Calculated properties

Task: estimate the PET-OMat-S (machine-learned potential) result for Ga₃PAs₂ [Imm2, #44] (using the In₃PAs₂ cell parameters) (remark: without LO-TO splitting).
Answer: highest zone-center phonon 249 cm⁻¹

Task: estimate the DFT (PBEsol) result for InAl₂P₂Sb [P3m1, #156] (using the InAl₂P₂As cell parameters) (remark: without LO-TO splitting).
Answer: highest zone-center phonon 464 cm⁻¹

Q: What does PET-OMat-S (machine-learned potential) give for CoFeN₂ [P-4m2, #115] (+2.4% biaxial strain parallel to (001)) (remark: without LO-TO splitting)?
A: The highest zone-center phonon is 601 cm⁻¹.

Task: estimate the CHGNet 0.3.0+D3(BJ) (machine-learned potential) result for CdTe (-1% biaxial strain parallel to (111)) (remark: without LO-TO splitting).
Answer: highest zone-center phonon 118 cm⁻¹
In the lab, unstrained CdTe (F-43m) shows a highest zone-centre phonon of 141 cm⁻¹ (Raman scattering).

Task: estimate the PET-OMat-S (machine-learned potential) result for Au₄PbSnP₄ [Amm2, #38] (remark: without LO-TO splitting).
Answer: highest zone-center phonon 485 cm⁻¹

Q: What does GFN1-xTB (tight binding) give for Ti₂CN [P4/mmm, #123] ([100] axis strained uniaxially by -1.6%) (remark: without LO-TO splitting)?
A: The highest zone-center phonon is 500 cm⁻¹.

Task: estimate the PET-OMAD-S (machine-learned potential) result for AuCu₃In₄ [P2/m, #10] (remark: without LO-TO splitting).
Answer: highest zone-center phonon 243 cm⁻¹

Task: estimate the PBEsol+U result for SrCdZnAs₂ [P3m1, #156] (remark: without LO-TO splitting).
Answer: highest zone-center phonon 193 cm⁻¹

Q: What does rSCAN give for tetragonal BaC₂ (remark: without LO-TO splitting)?
A: The highest zone-center phonon is 1903 cm⁻¹.
In the lab, it shows a highest zone-centre phonon of 1832 cm⁻¹ (powder).

Task: estimate the PBEsol+D3(BJ) result for InTe [P6₃/mmc, #194] (-2.4% biaxial strain parallel to (0001)) (remark: without LO-TO splitting).
Answer: highest zone-center phonon 225 cm⁻¹

Q: What does DFT (PBE) give for RbPb₂PBr₂ [P-6m2, #187] (+1% biaxial strain parallel to (0001)) (remark: without LO-TO splitting)?
A: The highest zone-center phonon is 192 cm⁻¹.

Q: What does PET-MAD-S 1.6 (machine-learned potential) give for AlB2-type YB₂ (+2% biaxial strain parallel to (0001)) (remark: without LO-TO splitting)?
A: The highest zone-center phonon is 548 cm⁻¹.